{"formula": "tetragonal HfNb2Au", "sg": "No. 123", "xc": "r2SCAN meta-GGA", "density of states within about 0.2 eV of the Fermi level [states/eV per atom]": 0.745}
{"formula": "LuAgO", "sg": "P4/nmm", "xc": "DFT-LDA", "density of states within about 0.2 eV of the Fermi level [states/eV per atom]": 0.175}
{"formula": "cubic Mn2CoSn", "sg": "No. 216", "case": "-2% equibiaxial strain in (111)", "xc": "PBEsol+SOC", "computed band gap [eV]": 0.00}
{"formula": "tetragonal Ti2VSi2", "sg": "No. 127", "xc": "r2SCAN meta-GGA", "density of states within about 0.2 eV of the Fermi level [states/eV per atom]": 0.492}
{"formula": "tetragonal LuTi2InC", "sg": "No. 123", "xc": "SOGGA", "energy of formation [eV/atom]": -0.53}
{"formula": "rhombohedral YTlSTe", "sg": "No. 160", "xc": "N12-SX", "remark": "doubtful", "mean electron mass [m_e]": 1.26}
{"formula": "tetragonal AlB4N5", "sg": "No. 82", "case": "P = 2 GPa", "xc": "DFT (PBEsol)", "computed smallest direct gap [eV]": 4.505}
{"formula": "tetragonal LiO", "sg": "No. 136", "case": "P = 3 GPa", "xc": "r2SCAN meta-GGA", "mean electronic relative permittivity": 2.496, "long-wavelength refractive index (mean over directions)": 1.580, "birefringence (extraordinary less ordinary index)": -0.146}
{"formula": "Be3Hg2Se3Te2", "sg": "Cm", "xc": "DFT (PBEsol)", "lowest optical phonon at the zone centre (negative if imaginary) [cm⁻¹]": 10.09}
{"formula": "hexagonal diamond Si", "case": "under biaxial strain of +1.5% in the (0001) plane, other dimensions fixed", "experiment": "unstrained Si (4-layer polytype, P63/mmc): highest zone-centre phonon 516 cm⁻¹ (powder, Raman at room temperature)", "xc": "EDIP (force field)", "remark": "without LO-TO splitting", "top optical phonon [cm-1]": 624}
{"formula": "trigonal B3GaN4", "sg": "No. 156", "xc": "DFT (PBEsol)", "computed smallest direct gap [eV]": 2.937}
{"formula": "cubic MgScCu4", "sg": "No. 216", "xc": "HSE06 hybrid DFT", "computed band gap [eV]": 0.00}